Experimentally, Co (Fm-3m) has a saturation moment per atom of 1.7 μB (fcc, bulk phase value).
Q: What does PBEsol give for fcc Co?
A: The magnetic moment per atom is 1.6 Bohr magnetons per atom.

Task: estimate the PBE+U result for EuCo2C2 in I4/mcm.
Answer: magnetic moment per atom 1.4 Bohr magnetons per atom

Task: estimate the LDA result for Al6CoNiRu4 in Cmmm, No. 65.
Answer: magnetic moment per atom 0.0 Bohr magnetons per atom

Q: What does PBE give for NaCl-type MnTe (remark: not the ground state)?
A: The magnetic moment per atom is 2.3 Bohr magnetons per atom.

Task: estimate the PBE result for MoN2V in P4/mmm, No. 123 (P = 9 GPa) (remark: doubtful).
Answer: magnetic moment per atom 0.1 Bohr magnetons per atom

Q: What does PBE give for TiVO4 in I-4m2?
A: The magnetic moment per atom is 0.2 Bohr magnetons per atom.

Task: estimate the optB88-vdW result for FeC2N2S2 in P-1 (-0.8% biaxial strain in the (001) plane).
Answer: magnetic moment per atom 0.0 Bohr magnetons per atom

Task: estimate the PBE result for CrFeSi2 in P2_1, No. 4 (+3% uniaxial deformation along [100], cell otherwise fixed).
Answer: magnetic moment per atom 0.4 Bohr magnetons per atom

Task: estimate the PBEsol result for CsI3Ni in P6_3/mmc, No. 194.
Answer: magnetic moment per atom 0.0 Bohr magnetons per atom

Q: What does r2SCAN give for O4TaTi in Pmmm, No. 47?
A: The magnetic moment per atom is 0.1 Bohr magnetons per atom.

Q: What does LDA+U give for MnO8SnTa2 in C2/m, No. 12 (magnetic moments reversed on every other (010) plane)?
A: The magnetic moment per atom is 0.0 Bohr magnetons per atom.

Task: estimate the PBEsol result for CoO3Sc in P6_3/mmc, No. 194 (P = 3 GPa).
Answer: magnetic moment per atom 0.3 Bohr magnetons per atom

In the lab, CrSiTe3 (R-3) shows a saturation moment per atom of 0.56 μB (single crystal, 2 K, vibrating sample magnetometry).
Q: What does r²SCANh give for CrSiTe3 in R-3, No. 148?
A: The magnetic moment per atom is 0.6 Bohr magnetons per atom.

Task: estimate the PBE+U result for CdNi2P2O8 in Fddd.
Answer: magnetic moment per atom 0.0 Bohr magnetons per atom

Q: What does LDA give for B2 NiMn in Pm-3m (-4.5% uniaxial strain along [111], other dimensions held)?
A: The magnetic moment per atom is 2.1 Bohr magnetons per atom.

Task: estimate the PBE result for Fe7Pt in Im-3m.
Answer: magnetic moment per atom 2.2 Bohr magnetons per atom

Task: estimate the PBEsol result for CsMn2P2 in I4/mmm (spins alternating (001) planes).
Answer: magnetic moment per atom 0.0 Bohr magnetons per atom

Q: What does LDA give for Ga2NiS4 in C2/m, No. 12?
A: The magnetic moment per atom is 0.0 Bohr magnetons per atom.

In experiments on Ni3Pt (Pm-3m), the saturation moment per atom is 0.38 μB (Cu3Au type (L1_2), ordered, annealed, ordered; extrapolated to 0 K).
Q: What does WC give for Cu3Au-type Ni3Pt?
A: The magnetic moment per atom is 0.6 Bohr magnetons per atom.

Task: estimate the PBEsol result for CoCu2Se4Sn in Fmm2, No. 42 (uniaxial strain ε = +1.5% along [001]).
Answer: magnetic moment per atom 0.0 Bohr magnetons per atom

Q: What does r2SCAN give for Mn2AuAl in Pmmm (+1.5% biaxial strain in the (001) plane, other dimensions held)?
A: The magnetic moment per atom is 1.8 Bohr magnetons per atom.

Q: What does PBEsol give for CrP in I4/mmm, No. 139?
A: The magnetic moment per atom is 0.0 Bohr magnetons per atom.

In experiments on unstrained Fe0.5Ni0.5 (alloy, Fm-3m), the saturation moment per atom is 1.69 μB (experimental value quoted from Swartzendruber et al.).
Task: estimate the PBEsol result for tetrataenite (FeNi) (uniaxial strain ε = +3% along [001]).
Answer: magnetic moment per atom 1.6 Bohr magnetons per atom

Q: What does PBEsol give for Co2PtSi3 in P4/mmm, No. 123?
A: The magnetic moment per atom is 0.1 Bohr magnetons per atom.